Calculated properties

Calculations on RuGe in P6/mmm (lattice parameters set to FeGe values) with MACE-MPA-0 (machine-learned potential) (remark: without LO-TO splitting) yield a maximum zone-center phonon frequency (no LO-TO splitting) of 429 cm⁻¹. Calculations on Rh2CoAl4 in R-3m with MACE-MPA-0 (machine-learned potential) (remark: without LO-TO splitting) yield a maximum zone-center phonon frequency (no LO-TO splitting) of 326 cm⁻¹. Calculations on Ti2Co in I4/mcm with r2SCAN (remark: without LO-TO splitting) yield a maximum zone-center phonon frequency (no LO-TO splitting) of 295 cm⁻¹. Calculations on Sn5Ge2Si3 in R3m (at p = 1 GPa) with PET-MAD-S 1.6 (machine-learned potential) (remark: without LO-TO splitting) yield a maximum zone-center phonon frequency (no LO-TO splitting) of 389 cm⁻¹. With r2SCAN, we obtain for Fr2AgGaF6 in Fm-3m (+1.5% biaxial strain in the (111) plane) (remark: without LO-TO splitting) a maximum zone-center phonon frequency (no LO-TO splitting) of 494 cm⁻¹. With PBEsol, we obtain for HfNiAs in P63/mmc (remark: without LO-TO splitting) a maximum zone-center phonon frequency (no LO-TO splitting) of 345 cm⁻¹. Calculations on chalcopyrite CdSnAs2 in I-42d (-1.5% biaxial strain in the (100) plane) with PET-OMat-S (machine-learned potential) (remark: without LO-TO splitting) yield a maximum zone-center phonon frequency (no LO-TO splitting) of 215 cm⁻¹. With PBEsol, we obtain for HfAgIn in P63/mmc (remark: without LO-TO splitting) a maximum zone-center phonon frequency (no LO-TO splitting) of 188 cm⁻¹. Calculations on AgTeO in P1 (biaxial ε_∥ = -1%, (001) plane) with PBEsol (remark: without LO-TO splitting) yield a maximum zone-center phonon frequency (no LO-TO splitting) of 613 cm⁻¹. Calculations on Mo2Sn3Pb in Fmm2 with HSE06 (remark: without LO-TO splitting) yield a maximum zone-center phonon frequency (no LO-TO splitting) of 224 cm⁻¹. With r2SCAN, we obtain for BaCaMg in I4mm (biaxial ε_∥ = +1%, (110) plane) (remark: without LO-TO splitting) a maximum zone-center phonon frequency (no LO-TO splitting) of 182 cm⁻¹. With HSE06, we obtain for La2Pd2Sn in Immm (remark: without LO-TO splitting) a maximum zone-center phonon frequency (no LO-TO splitting) of 152 cm⁻¹. Calculations on L12 MnPt3 in Pm-3m (biaxial ε_∥ = -0.8%, (110) plane) with r2SCAN (remark: without LO-TO splitting) yield a maximum zone-center phonon frequency (no LO-TO splitting) of 216 cm⁻¹. With r2SCAN+D3(BJ), we obtain for TiMo3S4Te4 in P3m1 (uniaxial strain ∥ [11-20]: -1%) (remark: without LO-TO splitting) a maximum zone-center phonon frequency (no LO-TO splitting) of 434 cm⁻¹. With PET-OMat-S (machine-learned potential), we obtain for Ba2VS2Se2 in I4/mmm (remark: without LO-TO splitting) a maximum zone-center phonon frequency (no LO-TO splitting) of 277 cm⁻¹. Calculations on Hf2ZrSnSe8 in C2/m with r2SCAN+rVV10 (remark: without LO-TO splitting) yield a maximum zone-center phonon frequency (no LO-TO splitting) of 237 cm⁻¹. Calculations on Li2AgCl3 in Immm with r2SCAN (remark: without LO-TO splitting) yield a maximum zone-center phonon frequency (no LO-TO splitting) of 378 cm⁻¹. When Rb3TaO8 (I-42m) is measured, the highest zone-centre phonon is 831 cm⁻¹ (powder, room-temperature Raman). Calculations on Rb3TaO8 in I-42m with PBEsol (remark: without LO-TO splitting) yield a maximum zone-center phonon frequency (no LO-TO splitting) of 903 cm⁻¹. Calculations on CuSbS in Pmn21 with MACE-MPA-0 (machine-learned potential) (remark: without LO-TO splitting) yield a maximum zone-center phonon frequency (no LO-TO splitting) of 269 cm⁻¹. Calculations on tetragonal YC2 in I4/mmm (+2% uniaxial strain along [110], other dimensions held) with PBEsol (remark: without LO-TO splitting) yield a maximum zone-center phonon frequency (no LO-TO splitting) of 1649 cm⁻¹. With PBEsol, we obtain for Ba2ZnSn in Fm-3m (remark: without LO-TO splitting) a maximum zone-center phonon frequency (no LO-TO splitting) of 101 cm⁻¹. With HSE06+D3(BJ), we obtain for BiSAt in P21/m (uniaxial strain ∥ [100]: +1.5%) (remark: without LO-TO splitting) a maximum zone-center phonon frequency (no LO-TO splitting) of 259 cm⁻¹. With PET-OMat-S (machine-learned potential), we obtain for Zr3CoAu5Al3 in Imm2 (remark: without LO-TO splitting) a maximum zone-center phonon frequency (no LO-TO splitting) of 258 cm⁻¹. With r2SCAN+rVV10, we obtain for InGeCrF6 in P3 (remark: doubtful; without LO-TO splitting) a maximum zone-center phonon frequency (no LO-TO splitting) of 576 cm⁻¹. Calculations on CuZnGe in F-43m with SevenNet-l3i5 (machine-learned potential) (remark: without LO-TO splitting) yield a maximum zone-center phonon frequency (no LO-TO splitting) of 188 cm⁻¹. With HSE06, we obtain for SrCaOTe in P63mc (remark: without LO-TO splitting) a maximum zone-center phonon frequency (no LO-TO splitting) of 563 cm⁻¹. With HSE06, we obtain for quaternary Heusler MnCoNiSn (biaxial ε_∥ = -0.5%, (001) plane) (remark: without LO-TO splitting) a maximum zone-center phonon frequency (no LO-TO splitting) of 233 cm⁻¹. Calculations on MgAg2SnSe4 in I-42m (biaxial ε_∥ = +0.5%, (100) plane) with r2SCAN (remark: without LO-TO splitting) yield a maximum zone-center phonon frequency (no LO-TO splitting) of 280 cm⁻¹. With PBEsol, we obtain for GaAlN2 in P4/nmm (at p = 2 GPa) (remark: without LO-TO splitting) a maximum zone-center phonon frequency (no LO-TO splitting) of 720 cm⁻¹. With rVV10, we obtain for Hf2ZrS4Se2 in P3m1 (remark: without LO-TO splitting) a maximum zone-center phonon frequency (no LO-TO splitting) of 316 cm⁻¹. Calculations on NiAs-type ScTe (uniaxial strain ∥ [1-100]: -1%) with r2SCAN (remark: without LO-TO splitting) yield a maximum zone-center phonon frequency (no LO-TO splitting) of 214 cm⁻¹. With r2SCAN, we obtain for In5As2Sb3 in R-3m (remark: without LO-TO splitting) a maximum zone-center phonon frequency (no LO-TO splitting) of 129 cm⁻¹.